| formula | space group | system | theory | remark | WF [eV] | measured |
|---|---|---|---|---|---|---|
| MoSi2-type Au2Al | I4/mmm | (001) surface, 13.1 Å film | PW91 | - | 4.54 | - |
| metallic silver | R-3m | (10-11) surface, 9.8 Å thick film | r2SCAN | - | 4.37 | Ag (phase not stated): work function 4.46 eV (average of literature values) |
| AuCuAl4 | I422 | (100) surface, 9.2 Å thick film | PBE | - | 4.16 | - |
| K4ZnCSe | R3m | (11-20) surface, 11.1 Å thick film | PBE | doubtful | 2.33 | - |
| rock-salt InN | Fm-3m | (001) surface, 4.7 Å film | r2SCAN | doubtful | 4.31 | - |
| Ti2RuCu | P4/mmm | (110) surface, 8.6 Å film | r2SCAN | - | 4.34 | - |
| CoFe | - | (110)-oriented slab, approx. thickness 8 Å, Ti instead of the outermost Fe | r2SCAN | doubtful | 4.28 | - |
| ScAg2 | I4/mmm | (110) surface, 12.6 Å film | r2SCAN | - | 4.10 | - |
| MoTiC2 | P-6m2 | (11-20) surface, 3.6 Å thick film | PBEsol | - | 4.08 | - |
| fluorite-type cobalt disilicide | Fm-3m | (111) surface, 18.4 Å thick film | PBEsol | - | 5.15 | CoSi2 (Fm-3m): work function 4.55 eV (polycrystal) |
| Sr2LaTaAs4 | C2/m | (100) surface, 7.1 Å film | r2SCAN | - | 1.91 | - |
| NiAl2 | Immm | (001) surface, 4.0 Å thick film | LDA | - | 4.03 | - |
| ZrTiSi2 | - | (100)-oriented slab, ~7 Å thick, indexed on the ordered crystal's axes | PBE | - | 3.79 | - |
| CuSnO2 | P4mm | sheet, 2 layers | LDA+U | doubtful | 5.43 | - |
| LaNi2Ge2 | I4/mmm | (100) surface, 4.2 Å thick film | r2SCAN | - | 3.93 | - |
| TiNiGe2 | Pmn21 | (010) surface, 11.5 Å film | r2SCAN+rVV10 | - | 4.12 | - |
| titanium(II) selenide | Pnma | (001) surface, 9.4 Å thick film | r2SCAN | - | 3.98 | - |
| LuAl3 | P63/mmc | (0001) surface, 9.2 Å thick film | r2SCAN | - | 4.04 | - |
| awaruite (Ni3Fe) | - | (111) surface, 6.0 Å thick film | PBEsol | - | 5.18 | - |
| TiWGe2Si2 | C2 | (100) surface, 4.2 Å thick film | r2SCAN | - | 4.69 | - |
| NbWTeS3 | - | sheet | PBEsol | doubtful | 5.67 | - |
| hexagonal PrH3O3 | - | (0001) surface, 7.5 Å thick film | PBE | - | 2.64 | - |
| Si2SnGe | P4/mmm | (110) surface, 8.2 Å thick film | PBE | - | 4.37 | - |
| vanadium(IV) selenide | P-3m1 | 2D form, N = 2 layers | PBE+D3(BJ) | - | 4.99 | VSe2 (P-3m1): work function 5 eV (film, 1 layer, 300 K, synchrotron photoemission) |